Computed values

compound & symmetry & system & expt. & theory & volume [Å3/atom] \\
\hline
InGa3P3Sb & P3m1, trigonal & - & - & DFT (r2SCAN) & 23.7 \\
TiV4W & F-43m & - & - & TM & 14.3 \\
SrCa2SnO & P4/mmm, tetragonal & - & - & vdW-DF-cx & 23.6 \\
L12 Pd3Sn & Pm-3m, cubic & -1.5% biaxial strain in the (111) plane & unstrained Pd3Sn (Pm-3m): volume 15.71 Å³/atom (diffraction) & hybrid DFT (HSE06) & 15.8 \\
Cs2SeI4 & I4/mmm, tetragonal & - & - & r2SCAN+D3(BJ) & 50.6 \\
As4Se3 (tetraarsenic triselenide) & R-3m, rhombohedral & at 3 GPa & - & vdW-DF3-opt1 & 21.2 \\
VW2 & I4/mmm & - & - & TM & 14.9 \\
Mg4Zn2S4TeSe & Cm, monoclinic & - & - & PET-OMAD-S+D3(BJ) (machine-learned potential) & 22.7 \\
CV2 & P-3m1, trigonal & - & CV2 (Pbcn): volume 10.99 Å³/atom (diffraction) & PET-OMat-S (machine-learned potential) & 10.9 \\
YInOSe2 & P4/nmm & - & - & DFT (PBEsol) & 20.7 \\
perovskite calcium titanate & Pnma, orthorhombic & - & volume 11.17 Å³/atom (diffraction) & DFT (PBEsol) & 11.0 \\
SrCa2PbTeSe3 & Pm, monoclinic & - & - & hybrid DFT (HSE06) & 29.8 \\
wurtzite aluminum nitride & P6_3mc, hexagonal & - & volume 10.43 Å³/atom (diffraction) & rMS-RPBEl & 10.6 \\
calcite-type zinc carbonate & - & - & volume 9.39 Å³/atom (diffraction) & DFT (PBEsol) & 9.3 \\
CrF6 & R-3 & - & - & DFT-LDA & 11.0 \\
HfFe4Pd & F-43m & - & - & MACE-MPA-0 (machine-learned potential) & 13.7 \\
Mg2OS & Pmmn, orthorhombic & at 4 GPa & - & vdW-DF2 & 14.3 \\
TaCu & P4/mmm, tetragonal & - & - & DFT (PBEsol) & 14.5 \\
Hf2ZnCu & P4/mmm, tetragonal & - & - & DFT (PBEsol) & 16.8 \\
CsCdP & P63/mmc & - & - & DFT (r2SCAN) & 32.8 \\
CaHfPt2 & P4/mmm, tetragonal & - & - & mBEEF & 19.8 \\
In3GaBi4 & P-4m2, tetragonal & - & - & vdW-DF2 & 42.5 \\
NiCuSb2 & P-3m1, trigonal & - & volume 18.26 Å³/atom (diffraction) & PET-OMAD-S (machine-learned potential) & 17.9 \\
LaAg4In & Cmmm, orthorhombic & - & - & SOGGA & 20.9 \\